DFT results

revPBE predicts that A-type Y2O3 [P-3m1] (remark: doubtful: it includes the strain energy of another functional's geometry) has an E_form of -3.37 eV per atom. In the lab, Y2O3 (Ia-3) shows a formation enthalpy of -1905.3 kJ/mol (298 K).
BLYP gives the (100) surface of IrO2 [P42/mnm] (11.4 Å film) a WF of 5.80 eV.
PBEsol predicts that a (110)-oriented surface of rock-salt titanium(III) nitride (8.9 Å film) has a WF of 3.14 eV. Experiment gives TiN (Fm-3m) a work function of 3.75 eV.
PBE predicts that the (101) surface of rutile MgF2 [P42/mnm] (10.3 Å film) has a surface energy γ of 0.71 J/m^2.
rev-vdW-DF2 gives ordered In₀.₅Ga₀.₅S₀.₅Se₀.₅ [Cm, No. 8] a volume of 25.8 Å^3/atom.
MACE-MPA-0 (machine-learned potential) predicts that a neutral B-on-C antisite in LiBC [P63/mmc] (54-atom cell, from the pure elements) has an E_f of 1.47 eV.
SevenNet-0 (machine-learned potential) predicts that CoCu [P63/mmc] has a C44 of 39.92 GPa.
EAM (force field) gives the (110) surface of CoPt2Ni [Pmmm] (8.6 Å film) a surface energy γ of 2.39 J/m^2.
r²SCAN+D3(BJ)-ATM gives an ultrathin sheet of ordered Hf₀.₅Zr₀.₅SnS₄ [Pm, No. 6] (1 layer) an energy of cleavage of 0.24 J/m^2.
LDA gives the (110) surface of HfSiO4 [I41/amd] (4.6 Å film) a mean distance to the closest neighbouring atom of 1.715 angstrom, a distance between the top and bottom atomic planes of the slab of 4.183 angstrom and a smallest interatomic separation of 1.629 angstrom.
PBE gives a (100)-oriented surface of CsO₃Cl [Pmn2₁, No. 31] (13.1 Å film) an ionization potential (IP) of 6.29 eV.
PBE gives a (100)-oriented surface of ZrCuInBi [P4/nmm, No. 129] (6.3 Å film) a density of states within about 0.2 eV of the Fermi energy of 0.629 states/eV per atom.
PET-OMAD-S (machine-learned potential) gives ScSbGa₂YN₅ [Imm2, No. 44] (remark: doubtful: the cell and its end members may not have kept one structure) a mixing energy relative to Sc₂Ga₂YN₅ and Sb₂Ga₂YN₅ in the I-4m2 structure of -0.972 meV atom⁻¹.
r2SCAN gives PdSbSe [P213] an a of 6.389 angstrom, a ρ_calc of 7.824 g cm⁻³, a mean distance to the closest neighbouring atom of 2.652 angstrom and an average distance from Se to its 4 nearest neighbors of 2.653 angstrom. Experiment gives PdSbSe (P213) a = 6.324 Å (diffraction) and a density of 8.09 g/cm³ (milotaite, calculated from X-ray cell).
LDA gives neutral antisite molybdenum on the selenium sublattice (Mo(Se)) (site 1 of 3) in ordered MoSe₁.₅Te₀.₅ [P3m1, No. 156] (24-atom cell) a net μ_spin per cell of 2 μ_B and a highest spin moment of any atom of 1.325 μ_B.
PET-OMat-S (machine-learned potential) predicts that TiCrN₂ [P-6, No. 174] has a K0 of 237 GPa.
r²SCAN+D3(BJ) predicts that an arsenic-on-selenium substitution (As(Se)) (site 4 of 4) in NbWMo₂Se₈ [P-6m2, No. 187] (1 in 24) has a density of states within about 0.4 eV of the Fermi energy of 0.324 states/eV per atom.
PBE gives a phosphorus-on-silicon substitution (P(Si)) in carborundum [R-3m, No. 166] (1 in 14) an a of 3.079 angstrom, a cell length c of 16.02 angstrom, a mean distance between the dopant and its 3 nearest neighbours of 1.857 angstrom and a ΔV_atom/V_atom of -1.158 %.
PBEsol gives a (001)-oriented surface of pseudobrookite-type trititanium pentaoxide (5.0 Å film) a computed bandgap energy of 0.78 eV. Experimentally, bulk Ti3O5 (C2/m) has a band gap of 0.3 eV (single crystal, 295 K, onset of optical conductivity from polarized reflectivity).
PBE gives a sulfur-on-oxygen substitution (S(O)) in a sheet of H₃OCl (1 in 4) (remark: doubtful) an EA of 2.09 eV.
r²SCAN+D4 predicts that a (11-20)-oriented surface of CuPt-ordered In₀.₅Ga₀.₅Sb (4.5 Å film) (remark: doubtful: it includes the strain energy of another functional's geometry) has a surface energy γ of 0.47 J/m^2.
PET-MAD-S 1.6 (machine-learned potential) predicts that the (11-20) surface of ScCu2N2Cl [P-6m2] (9.5 Å film) has a surface energy γ of 0.69 J/m^2.
LDA predicts that Bi₂SSeTe [R3m, No. 160] has an E_form of -0.33 eV per atom.
PBEsol predicts that a bromine-on-sulfur substitution (Br(S)) in ordered ZnS₀.₅Se₀.₅ [Pmn2₁, No. 31] (1 in 8) has a substitutional energy of 1.86 eV.
r2SCAN predicts that an ultrathin sheet of ordered MoS₁.₅Se₀.₅ (remark: doubtful) has an EA of 4.29 eV.
PBE predicts that CoCuAl2 [P4/mmm] has a density of states within about 0.4 eV of the Fermi energy of 0.383 states/eV per atom, a spin polarization ratio near the Fermi energy of -0.05 % and a highest spin moment of any atom of 0.521 μ_B.
PBEsol gives a (111)-oriented surface of Co₃Fe [Pm-3m, No. 221] (4.0 Å film) a net magnetization of 1.89 μB/atom.
PBE gives a (11-20)-oriented surface of MnZn₄Se₅ [R3m, No. 160] (6.1 Å film) an EA of 4.47 eV.
PBE+D3(BJ) predicts that Ge substituting for P (site 3 of 3) in Ga3P3H2 [R3m] (1 in 12) (remark: doubtful: the moment doesn't fit the electron count, so bands are partly filled on this k-mesh) has a net μ_spin per cell of 0.554 μ_B and a highest spin moment of any atom of 0.096 μ_B.
PBE predicts that Rh₂CdPb₂Ge [Fmm2, No. 42] has an average distance from Ge to its 15 nearest neighbors of 3.293 angstrom.
PBEsol gives a (110)-oriented surface of B1 lead monosulfide (14.6 Å film) a surface energy γ of 0.51 J/m^2.
HSE06@PBE gives an ultrathin sheet of CdI2-type magnesium diiodide (3 layers) a computed bandgap energy of 4.56 eV.